Simulation summary

| Formula | Symmetry | System | Theory | Remark | Result | lab value |
|---|---|---|---|---|---|---|
| h-TiAl2 | - | - | hybrid DFT (HSE06) | - | volume 15.7 A^3/atom | volume = 16.09 Å³/atom (diffraction) |
| Ba2Co3O5 | Immm | - | AM05 | - | density of electronic states g(E) within roughly 0.2 eV on either side of the Fermi level 0.886 states/eV per atom; degree of spin polarisation around EF -69.11 %; largest single-site spin moment (m_max) 2.333 μ_B | - |
| Ba2CoAgN | P4/mmm | - | hybrid DFT (HSE06) | - | density of electronic states g(E) within roughly 0.2 eV on either side of the Fermi level 0.418 states/eV per atom; Voigt–Reuss–Hill shear modulus 29.77 GPa; VRH-averaged elastic modulus E 76.44 GPa; C11 99.94 GPa; C12 23.30 GPa; C13 21.38 GPa | - |
| Al2SeS | P21/m | - | r²SCAN+D3(BJ) | - | mean Al-site bond distance (CN = 4) 2.423 Å | - |
| Ti2Co3Ir | R-3m | [11-20]–[0001] shear strain: +2.25% | DFT (LDA) | - | computed band gap Eg 0.00 eV | - |
| ordered Mg0.4Cd0.4Hg0.2Te | Cm | -2% equibiaxial strain in (001) | DFT (r2SCAN) | - | harmonic average of the effective mass of holes over crystal directions 0.282 m_e; strain energy per atom 4.541 meV atom⁻¹; average in-plane stress (σxx + σyy)/2 (tensile > 0) -1.018 GPa | - |
| HfAu8 | I4/mmm | - | DFT (r2SCAN) | - | enthalpy of formation -0.19 eV atom⁻¹ | - |
| cubic perovskite CaNbO3 | Pm-3m | - | hybrid DFT (HSE06) | without LO-TO splitting | maximum zone-center phonon frequency (no LO-TO splitting) 659 cm-1 | - |
| CsCl-type ruthenium monosilicide | - | - | TM | - | enthalpy of formation -0.80 eV atom⁻¹ | RuSi (phase not stated): formation enthalpy = -84.5 kJ/mol (298 K) |
| Cd2CoPtN | P4/mmm | - | TM | - | density of electronic states g(E) within roughly 0.2 eV on either side of the Fermi level 0.464 states/eV per atom | - |
| KAl2TaO6 | R-3 | - | MACE-MPA-0 (machine-learned potential) | - | C11 213.4 GPa; C12 19.58 GPa; C13 23.10 GPa; C33 292.1 GPa; C44 -213.1 GPa | - |
| Sn3O4 (tritin tetroxide) | P21/c | +3% equibiaxial strain in (100) | HSEsol | - | computed lowest direct band-gap energy E_dir 2.992 eV | - |
| C4H4N8 | P21/c | - | DFT (LDA) | doubtful | harmonic average of the effective mass of holes over crystal directions 3.551 m_e | - |
| Be2SnPbP4 | I-4 | - | PET-OMAD-S (machine-learned potential) | - | C44 52.64 GPa; ν_VRH 0.262; polycrystalline longitudinal sound velocity 5.082 km/s; transverse sound velocity vt of the polycrystalline aggregate 2.888 km/s; Debye temperature from elastic constants 352.4 K | - |
| Al5NAs2P2 | R3m | - | rVV10 | - | volume 19.9 A^3/atom | - |
| Sn7S6Se | R-3 | in the unit cell of Pb7S6Se | mBEEF | - | computed lowest direct band-gap energy E_dir 0.248 eV | - |
| W2CrMo | P4/mmm | - | DFT (PBEsol) | - | density of electronic states g(E) within roughly 0.2 eV on either side of the Fermi level 0.560 states/eV per atom; average vF 5.300 10⁵ m/s | - |
| Hf6RhSn2 | P-62m | - | DFT (PBEsol) | - | enthalpy of formation -0.50 eV atom⁻¹ | - |
| TaNi4Al5 | P4/mmm | - | WC | - | density of electronic states g(E) within roughly 0.2 eV on either side of the Fermi level 0.401 states/eV per atom | - |
| LaFe2Ga | P63/mmc | - | DFT (LDA) | - | magnetic moment 0.74 μB/atom | - |
| Mo3Au2 | I4/mmm | - | DFT (PBEsol) | - | density of electronic states g(E) within roughly 0.2 eV on either side of the Fermi level 0.838 states/eV per atom; Voigt–Reuss–Hill shear modulus 62.54 GPa; VRH-averaged elastic modulus E 171.2 GPa; C11 243.7 GPa; C12 195.2 GPa; C13 199.2 GPa | - |
| Ca2MgCo2 | Immm | - | DFT (r2SCAN) | doubtful: it relaxed to a cell whose proportions differ from the given one's by over 8%; without LO-TO splitting | maximum zone-center phonon frequency (no LO-TO splitting) 272 cm-1 | - |
| CrPt4Ag3 | I4/mmm | - | MACE-MPA-0 (machine-learned potential) | - | Voigt–Reuss–Hill shear modulus 56.81 GPa; VRH-averaged elastic modulus E 151.2 GPa; C11 202.8 GPa; C12 133.1 GPa; C13 120.1 GPa; C33 192.7 GPa | - |
| BaOsGeO6 | P312 | - | SevenNet-l3i5 (machine-learned potential) | - | Voigt–Reuss–Hill shear modulus 33.07 GPa; VRH-averaged elastic modulus E 88.44 GPa; C11 177.7 GPa; C12 101.1 GPa; C13 51.47 GPa; C33 104.6 GPa | - |
| chalcopyrite copper aluminum telluride | - | -1.5% axial strain in the [001] direction | DFT (PBEsol) | - | CBM effective mass 0.10 m_e | - |
| AuPbBi | P3m1 | -1% equibiaxial strain in (0001) | hybrid DFT (HSE06) | - | computed band gap Eg 0.00 eV | - |
| Fe5Ge2Si | Fmmm | - | DFT (PBEsol) | not the ground state | volume 11.0 A^3/atom | - |
| Zn6STe5 | P3m1 | - | Stillinger-Weber (force field) | - | C44 22.46 GPa; ν_VRH 0.329; polycrystalline longitudinal sound velocity 4.258 km/s; transverse sound velocity vt of the polycrystalline aggregate 2.150 km/s; Debye temperature from elastic constants 239.8 K | - |
| ordered HgSi0.25Ge0.75 | R3m | - | hybrid DFT (HSE06) | - | computed band gap Eg 0.00 eV | - |
| 2H-gallium(II) sulfide | - | +0.75% axial strain in the [11-20] direction | CHGNet 0.3.0+D3(BJ) (machine-learned potential) | - | strain energy per atom 0.262 meV atom⁻¹; σ (uniaxial, tension positive) 0.617 GPa | - |
| Sb2Te3 (antimony tritelluride) | R-3c | - | DFT (r2SCAN) | - | density ρ 5.732 g/cm3; mean nearest-neighbour (NN) spacing 3.023 Å; unit-cell edge length a 7.683 Å; c 21.30 Å; mean Te-site bond distance (CN = 4) 3.082 Å | Sb2Te3 (R-3m): density = 6.57 g/cm³ |
| ordered Mg0.25Cd0.75S0.25Te0.75 | P3m1 | - | hybrid DFT (HSE06) | - | enthalpy of formation -0.74 eV atom⁻¹ | - |